DFT results

compound; symmetry; system; functional; remark; result; experiment
rutile WO2; P42/mnm; -; GGA-PBE; -; "density 10.64 g/cm³; average nearest-neighbor distance 1.979 Å; a-axis lattice constant 4.992 Å; c 2.704 Å; mean distance between the tungsten site and the 6 closest atoms 2.031 Å"; WO2 (δ, P21/c): density = 10.82 g/cm³ (theoretical (X-ray) density)
PbSiCSn; Pmm2; on the lattice of GeSiCSn; GGA-PBEsol; -; "average nearest-neighbor distance 2.089 Å; mean distance between the lead site and the 2 closest atoms 2.500 Å"; -
ScInGaN3; Cm; (100) plane strained biaxially by -1.6%; LDA; -; calculated direct band gap 1.413 eV; -
Pb2SnI6; P-3m1; (0001) biaxial strain, ε_∥ = +3%, ε_⊥ = 0; HSE06@PBE; -; calculated direct band gap 2.617 eV; -
W2Mo2S3Te5; Pm; -0.75% uniaxial strain along [100]; r²SCAN+D3(BJ); -; cell volume per atom 22.9 Å3/atom; -
Ge3S5Se; -; nanosheet; GGA-PBE; doubtful; electron affinity χ 5.66 eV; -
MgS; P63mc; -; GGA-PBE; -; cell volume per atom 23.1 Å3/atom; MgS (Fm-3m): volume = 17.61 Å³/atom (diffraction)
SnSi2; Cm; -; GGA-PBE; doubtful: it includes the strain energy of another functional's geometry; formation energy 0.15 eV/atom; -
MgAl7; R-3m; -; PET-OMAD-S (machine-learned potential); -; cell volume per atom 16.8 Å3/atom; -
CuSe; P4/nmm; -0.75% uniaxial deformation along [100]; LDA; -; "electronic density of states near the Fermi level (within about 0.2 eV) 0.669 states/eV per atom; average Fermi velocity 4.815 10⁵ m/s"; -
Ge4S2SeTe; Pm; +2% uniaxial deformation along [100]; rev-vdW-DF2; -; "d_max from Se to its first coordination shell 2.619 Å; average transverse strain -0.566 %"; -
Rb2MgZnF6; P4/mmm; (001) plane strained biaxially by +0.75%; GGA-PBEsol; -; "a-axis lattice constant 4.113 Å; c 8.118 Å; density 4.530 g/cm³; average nearest-neighbor distance 2.207 Å; shortest Rb–X distance (X in the first shell) 2.885 Å; d_max from Rb to its first coordination shell 2.908 Å"; -
AlSb; -; -; RPBE; -; cell volume per atom 31.0 Å3/atom; volume = 28.86 Å³/atom (diffraction)
FeCoB; Fmmm; -; GGA-PBE; -; magnetic moment per atom 1.01 μB/atom; -
CoNiSnSi; P4mm; (001) plane strained biaxially by -0.5%; AM05; doubtful; electronic density of states near the Fermi level (within about 0.2 eV) 0.553 states/eV per atom; -
LaRuSi; P4/nmm; (001) plane strained biaxially by -4.5%; r²SCAN; -; "electronic density of states near the Fermi level (within about 0.2 eV) 0.835 states/eV per atom; elastic strain energy 65.45 meV per atom; average in-plane stress (σ_xx + σ_yy)/2 (tensile > 0) -9.629 GPa"; -
GePH6F; -; sheet; TPSS; -; m_h* (harmonic average over directions) 3.466 m_0; -
In4AlSb5; Imm2; under 2 GPa pressure; GGA-PBEsol; -; "d_max from In to its first coordination shell 2.791 Å; (V − V_0)/V_0 -4.065 %"; -
SrSnSe2; Imma; -; PET-MAD-S 1.6 (machine-learned potential); -; "G_VRH 28.48 GPa; polycrystalline Young's modulus (Hill) 71.21 GPa; highest Gamma-point phonon wavenumber of the calculated cell 167.9 1/cm; relative energy vs. R-3m ordering -23.38 meV per atom; Poisson's ratio (Hill) 0.250; longitudinal sound speed in the polycrystalline material 4.066 km/s"; -
TiSTe; -; nanosheet, uniaxial strain of +1% parallel to the shortest primitive vector; r²SCAN+SOC; doubtful; electron work function 5.04 eV; -
BiSbTe3; -; sheet, +0.75% biaxial strain in its plane; GGA-PBEsol; -; E_vac − E_VBM 5.22 eV; -
K2NaNb3O9; P3m1; -; RPBE; doubtful: it includes the strain energy of another functional's geometry; formation energy -2.37 eV/atom; -
TaNbVC2; R3m; +1.5% uniaxial deformation along [0001]; r²SCAN; -; cell volume per atom 12.0 Å3/atom; -
PtAg; P-6m2; +2.25% strain along [0001], no Poisson relaxation; WC; -; "electronic density of states near the Fermi level (within about 0.2 eV) 0.404 states/eV per atom; average Fermi velocity 8.606 10⁵ m/s; elastic strain energy 6.012 meV per atom; longitudinal stress in uniaxial tension (+) or compression (−) 5.873 GPa"; -